Simulation summary

r2SCAN gives Rb2Sb2SSe3 (P1) a volume of 36 Å³ per atom.
r2SCAN+D3(BJ)-ATM predicts that C3H8ClNO4 (P2_1/c) (at 4 gigapascals) has a volume of 8 Å³ per atom. Measurements on C3H8ClNO4 (P21/c) at ambient pressure find a volume of 9.71 Å³/atom (293 K, diffraction).
PBEsol predicts that FePO4 (I4_1/a) (at 6 gigapascals) has a volume of 9 Å³ per atom. Measurements on FePO4 (P3121) at ambient pressure find a volume of 13.73 Å³/atom (diffraction).
r2SCAN gives double perovskite Cs2CuSbCl6 a volume of 28 Å³ per atom.
r2SCAN gives Ba2Au6Tl5Pb (Pm) a volume of 27 Å³ per atom.
HSE06 predicts that wolframite-type ScTaO4 (ε_[010] = -2.4%, uniaxial) has a volume of 12 Å³ per atom.
PBEsol gives Sc3GaO (Pm-3m) a volume of 16 Å³ per atom.
SG4 predicts that Cu6Sn (R-3m) has a volume of 13 Å³ per atom.